Calculated properties

Crystal & Space group & Case & Theory & Remark & Result & experiment \\
\hline
K$_{3}$BP$_{2}$ & C2/c & - & HSE06 & - & atomic volume 29.3 Å3/atom & volume = 29.20 Å³/atom (diffraction) \\
RuNb$_{3}$Ta & Cm & - & r2SCAN+D3(BJ) & - & D(E) averaged from about 0.4 eV below to about 0.4 eV above E$_{F}$ 0.650 states/eV per atom & - \\
magnesium sulfide (MgS) & Cmc2$_{1}$ & - & TASK & - & harmonic mean of the directional hole effective masses 0.875 m_e & - \\
Bi$_{2}$La$_{3}$Te & P$\bar{3}$m1 & (11$\bar{2}$0)-oriented surface, 9.2 Å film & r2SCAN & - & electron work function 3.16 eV & - \\
Ag5Cu & Cm & - & PBEsol & without LO-TO splitting & highest Γ-point phonon frequency 192 1/cm & - \\
ZnPt$_{6}$Sb & P4/mmm & neutral Pt vacancy (next to 8 Pt and 4 Zn), 32-atom cell & HSE06 & - & D(E) averaged from about 0.4 eV below to about 0.4 eV above E$_{F}$ 0.389 states/eV per atom & - \\
IrNb & P4/mmm & vanadium substitutional on Nb, 1 in 16 & PBEsol & - & D(E) averaged from about 0.4 eV below to about 0.4 eV above E$_{F}$ 0.843 states/eV per atom & - \\
Ga$_{2}$ZrMg & P4/mmm & neutral Zr antisite on the Mg site, 32-atom cell & HSE06 & - & D(E) averaged from about 0.4 eV below to about 0.4 eV above E$_{F}$ 0.309 states/eV per atom & - \\
IrLaCa$_{2}$Sr & P4/mmm & neutral Ca antisite on the Sr site, 30-atom cell, from the pure elements & PBEsol & - & E$_{form}$ 0.02 eV & - \\
tetragonal IrV & - & Ga substitutional on Ir, 25% Ga & PBEsol & - & D(E) averaged from about 0.4 eV below to about 0.4 eV above E$_{F}$ 0.929 states/eV per atom & - \\
In$_{5}$Cu$_{10}$B$_{5}$As$_{2}$S$_{18}$ & P1 & close pair & r2SCAN & - & pair interaction energy (negative = attractive) -0.069 eV & - \\
Al$_{2}$Ga$_{3}$InAsSb$_{5}$ & P1 & - & HSE06 & - & avg. distance from In to its 4 NNs 2.790 Å & - \\
W$_{5}$Ta$_{2}$ & R$\bar{3}$m & (0001)-oriented surface, 12.9 Å film & r2SCAN+SOC & - & calculated band gap 0.00 eV & - \\
Ga$_{2}$Y$_{5}$Ge$_{2}$ & Cm & - & PBEsol & - & D(E) averaged from about 0.4 eV below to about 0.4 eV above E$_{F}$ 0.700 states/eV per atom; ΔE$_{mix}$ vs. C2/m Y$_{5}$Ga$_{4}$ and C2/m Y$_{5}$Ge$_{4}$ -20.99 meV per atom & - \\
orthorhombic calcium titanate & - & Mo substitutional on Ti, 12.5% Mo & r2SCAN & - & lattice parameter along the a axis 5.466 Å; lattice parameter b 7.647 Å; lattice parameter c 5.374 Å; average of the 6 shortest interatomic distances from the doping site 1.987 Å; relative change in volume per atom 0.818 % & - \\
germanium monoxide (GeO) & Imm2 & nanosheet, 1 layer & rVV10 & - & electron affinity 2.95 eV & - \\